DFT results

BaSc2ZnSe5 (I4/mcm) by PET-MAD-S 1.6 (machine-learned potential) -> elastic constant C44 31.61 GPa, Poisson's ratio (Voigt–Reuss–Hill average) 0.288, polycrystalline longitudinal elastic wave velocity vl 4.399 km/s, polycrystalline transverse sound velocity 2.399 km/s, Debye temperature from elastic constants 279.4 K
HgSb2S2Cl2 (C2/m) by rSCAN -> electron effective mass 0.27 m_e
LaNbS4 (P2/c) by DFT-HSE06 -> theoretical Eg^dir 1.916 eV
SrCu2O3 (Cmmm) by DFT-r2SCAN -> formation energy -1.5 eV atom⁻¹
MgYNi2Ga2 (P-3m1) by DFT-HSE06 -> density of states N(E) averaged over approximately EF ± 0.2 eV 0.483 states/eV per atom
CaAl2SeTe3 (P1) by HISS+SOC (remark: doubtful: the cells may differ in a second way, such as a distortion that only some of them made, so their differences needn't come from the stated change) -> theoretical Eg^dir 3.728 eV
LiBSe2 (I-42d), at 4.5 GPa by SevenNet-0+D3(BJ) (machine-learned potential) (remark: doubtful: it relaxed to a cell whose proportions differ from the given one's by over 8%) -> volume 16 Å3/atom
MgZn3Se4 (P3m1) by PET-OMat-S (machine-learned potential) -> formation energy -0.8 eV atom⁻¹
SrMg2Si2O7 (Imm2) by DFT-r2SCAN -> theoretical Eg^dir 5.151 eV
Co2TiAl (P4/mmm) by DFT-r2SCAN -> formation energy -0.5 eV atom⁻¹; vs measured: Co2TiAl (Fm-3m): formation enthalpy = -220 kJ/mol, or -0.57 eV/atom (powder, 298 K, high-temperature direct synthesis calorimetry)
TiRhCo4 (F-43m) by DFT-PBEsol -> volume 12 Å3/atom
Sc2Se2Te (Immm) by DFT (LDA) (remark: doubtful: the gap is so narrow that the bands may be inverted) -> electron effective mass 0.38 m_e
Ca5Se4Te (I4/m), -1% biaxial strain in the (001) plane by DFT-r2SCAN -> E_strain 2.172 meV per atom, average in-plane stress (σxx + σyy)/2 (tensile > 0) -1.303 GPa
Ta4WMoAg2 (Amm2), on the lattice of Ta4WMoRu2 by DFT-r2SCAN -> electron-phonon resistivity at 300 K 43 uOhm cm
MgMoIr2 (P4/mmm) by BLYP -> formation energy -0.4 eV atom⁻¹
Y2PtAu (P4/mmm), on the lattice of Ca2PtAu by DFT-HSE06 -> theoretical bandgap energy 0.0 eV
MgCd4Se5 (I-4) by DFT-HSE06 -> highest Γ-point phonon frequency of the simulation cell 272.3 1/cm
AlIn2Te2S2 (Cm) by DFT-PBEsol -> frequency of the lowest Γ-point optical mode (negative values denote imaginary frequencies) 26.53 1/cm
Cd2Zn2SeTe3 (P3m1) by Stillinger-Weber (force field) -> volume 29 Å3/atom
InGa5P3Sb3 (P3m1), on the lattice of InGa5P3As3 by DFT-PBEsol -> density of states N(E) averaged over approximately EF ± 0.4 eV 0.152 states/eV per atom
NiAl2 (P-62m) by DFT-r2SCAN -> volumetric mass density 4.758 g/cm³, mean NN distance 2.485 Å, lattice parameter along the a axis 6.887 Å, lattice parameter c 2.871 Å, mean distance between the nickel site and the 11 closest atoms 2.592 Å
In4GaAlN6 (P3m1) by DFT-PBEsol -> volume 14 Å3/atom
BaZn (R-3m) by MACE-MPA-0 (machine-learned potential) -> volume 41 Å3/atom
CuRhPt2Al4 (P4mm) by DFT-r2SCAN -> volume 14 Å3/atom
Y2CuGa (P4/mmm) by DFT-PBEsol -> ⟨ρλ⟩ (orientational average) 15.93 10⁻¹⁶ Ω m², ab-plane ρ × λ 17.53 10⁻¹⁶ Ω m², ρλ product along [001] 13.46 10⁻¹⁶ Ω m², Poisson's ratio (Voigt–Reuss–Hill average) 0.283, polycrystalline longitudinal elastic wave velocity vl 4.511 km/s, polycrystalline transverse sound velocity 2.483 km/s
Rb2PdH6 (Fm-3m) by HSE03 -> theoretical bandgap energy 4.3 eV
Si3Se4 (C2/m) by DFT-r2SCAN -> density of states N(E) averaged over approximately EF ± 0.2 eV 0.276 states/eV per atom
SrCaNI (R3m) by DFT-HSE06 -> theoretical Eg^dir 3.177 eV
CsKSe (P4/nmm) by PET-OMAD-S+D3(BJ) (machine-learned potential) -> formation energy -1.2 eV atom⁻¹
MgCuInTeS2 (Cm) by MACE-MPA-0 (machine-learned potential) -> volume 25 Å3/atom
CsCaP (P4/nmm) by PET-OMat-S (machine-learned potential) -> volume 35 Å3/atom
Sr3Ca5N4F4 (Cm) by SOGGA11 -> electron effective mass 0.97 m_e